{"compound": "K3GaF6", "space_group": "Fm-3m", "method": "r2SCAN+rVV10", "volume per atom [Å³/atom]": 16, "experiment": "volume 16.26 Å³/atom (diffraction)"}
{"compound": "Sc12Ni5Bi", "space_group": "Immm, #71", "method": "r2SCAN meta-GGA", "volume per atom [Å³/atom]": 20}
{"compound": "PbSnO4", "space_group": "I-4m2, #119", "method": "r2SCAN meta-GGA", "volume per atom [Å³/atom]": 15}
{"compound": "KZrS2", "space_group": "R-3m, #166", "method": "r2SCAN+rVV10", "volume per atom [Å³/atom]": 22}
{"compound": "Er2Zn(SeO4)2(TeO3)2", "space_group": "P-1, #2", "method": "r2SCAN+U", "volume per atom [Å³/atom]": 14}
{"compound": "CaB2C2", "space_group": "I4/mcm, #140", "method": "HSE06 hybrid DFT", "volume per atom [Å³/atom]": 11}
{"compound": "normal spinel MgIn2S4", "method": "r2SCAN+rVV10", "volume per atom [Å³/atom]": 22, "experiment": "volume 21.80 Å³/atom (diffraction)"}
{"compound": "Gd2AgTl", "space_group": "Fm-3m, #225", "method": "r2SCAN meta-GGA", "volume per atom [Å³/atom]": 26}
{"compound": "Fe2BiO", "space_group": "P2_1/m, #11", "method": "r2SCAN meta-GGA", "volume per atom [Å³/atom]": 18}
{"compound": "ZnBe3Se4", "space_group": "I-42m, #121", "method": "r2SCAN meta-GGA", "volume per atom [Å³/atom]": 18}
{"compound": "L10 FeNi", "space_group": "P4/mmm, #123", "method": "r2SCAN meta-GGA", "volume per atom [Å³/atom]": 11, "experiment": "volume 11.49 Å³/atom (diffraction)"}
{"compound": "Tm2Mn12InSn11", "space_group": "P-6m2, #187", "method": "r2SCAN meta-GGA", "volume per atom [Å³/atom]": 20}
{"compound": "Ca5B4SeO14", "space_group": "P4/mnc, #128", "method": "r2SCAN meta-GGA", "volume per atom [Å³/atom]": 11}
{"compound": "LaY2Pt", "space_group": "Pnma", "method": "r2SCAN meta-GGA", "volume per atom [Å³/atom]": 30}
{"compound": "SrAg10Al2", "space_group": "P4/nmm, #129", "method": "r2SCAN meta-GGA", "volume per atom [Å³/atom]": 19}
{"compound": "MgAl2S4", "space_group": "R-3m", "method": "r2SCAN+rVV10", "volume per atom [Å³/atom]": 21, "experiment": "MgAl2S4 (Pnma): volume 19.10 Å³/atom (diffraction)"}
{"compound": "SnSi2O6", "space_group": "C2/c, #15", "method": "r2SCAN meta-GGA", "volume per atom [Å³/atom]": 12}
{"compound": "Ag2NiF4", "space_group": "P2_1/c, #14", "method": "r2SCAN meta-GGA", "volume per atom [Å³/atom]": 13}
{"compound": "K2NaGaAs2", "space_group": "Ibam", "method": "r2SCAN meta-GGA", "volume per atom [Å³/atom]": 27, "experiment": "volume 27.31 Å³/atom (diffraction)"}
{"compound": "MgAgAs-type ErPdSb", "method": "r2SCAN+rVV10", "volume per atom [Å³/atom]": 23}
{"compound": "antiperovskite Co3ZnC", "method": "r2SCAN meta-GGA", "volume per atom [Å³/atom]": 10}
{"compound": "ZrNb3In2C2", "space_group": "P3m1", "method": "r2SCAN meta-GGA", "volume per atom [Å³/atom]": 16}
{"compound": "Ga2Hf5N3", "space_group": "R-3m, #166", "method": "r2SCAN meta-GGA", "volume per atom [Å³/atom]": 15}
{"compound": "ScTi2N3", "space_group": "Immm", "method": "r2SCAN meta-GGA", "volume per atom [Å³/atom]": 10}